First-principles data

Co2MnSc2 (Immm); r²SCAN; atomic volume: 15.9 Å3/atom
NiPt15Zn4 (P4/mmm); r²SCAN; atomic volume: 14.7 Å3/atom
CoFeHf4P2 (Pm); r²SCAN; atomic volume: 16.2 Å3/atom
HfY2CaN4 (P2/m); r²SCAN; atomic volume: 13.7 Å3/atom
Al2ZnZr3 (P4/mmm); r²SCAN; atomic volume: 18.9 Å3/atom
Tb2SiO4Se (Pbcm); r²SCAN; atomic volume: 14.2 Å3/atom; vs experiment: volume = 14.25 Å³/atom (153 K, diffraction)
C10H14N2O4S (P-1); r²SCAN+rVV10; atomic volume: 9.5 Å3/atom
NaCmTiO4 (P4/nmm); r²SCAN; atomic volume: 12.8 Å3/atom
CePtSi (I41md); r²SCAN; atomic volume: 21.4 Å3/atom
PaFeRa2O6 (Fm-3m); r²SCAN+U; atomic volume: 15.4 Å3/atom
MgAcGeI (R-3m); r²SCAN+rVV10; atomic volume: 33.5 Å3/atom
BaPd2In9 (P6/mmm); r²SCAN; atomic volume: 25.6 Å3/atom
Rb2Pt2Cd (R-3m); r²SCAN+rVV10; atomic volume: 39.5 Å3/atom
Mn3Fe2VP6O24 (P1); r²SCAN+U; atomic volume: 11.9 Å3/atom
Cu2Mg2Sr3As4 (P-3m1); r²SCAN; atomic volume: 23.4 Å3/atom
Na2LiCuF6 (P21/c); r²SCAN; atomic volume: 10.7 Å3/atom
Ga2Au2La (I4/mmm); r²SCAN; atomic volume: 20.9 Å3/atom
Pr2TeS2 (P-3m1); r²SCAN+rVV10; atomic volume: 29.4 Å3/atom
BiGa4 (Imma); r²SCAN; atomic volume: 21.2 Å3/atom
AmCu2La3O8 (P4mm); r²SCAN+U; atomic volume: 14.0 Å3/atom
C29H29NO8S2 (P1); r²SCAN+rVV10; atomic volume: 9.8 Å3/atom
RaAs3 (C2/m); r²SCAN+rVV10; atomic volume: 29.0 Å3/atom
CsLuB4H16 (I41/a); r²SCAN; atomic volume: 11.9 Å3/atom
Ti2NpLiO8 (C2/m); r²SCAN; atomic volume: 11.5 Å3/atom
Bi2ZnTiO6 (bismuth zinc titanate) (Cm); r²SCAN+rVV10; atomic volume: 13.5 Å3/atom
CrCsF6 (R-3m); r²SCAN+U; atomic volume: 17.5 Å3/atom
PtRhAc4Br2 (P2/m); r²SCAN+rVV10; atomic volume: 33.5 Å3/atom
GaInIr (P-62m); r²SCAN; atomic volume: 17.2 Å3/atom
Zn2Au3Ag (Cmmm); r²SCAN; atomic volume: 16.3 Å3/atom
Ba2Ni2Ga3 (C2/m); r²SCAN; atomic volume: 21.7 Å3/atom
PtRh2Mn (I-4m2); r²SCAN; atomic volume: 14.2 Å3/atom
Ca2CoNi2As3 (Immm); r²SCAN; atomic volume: 17.2 Å3/atom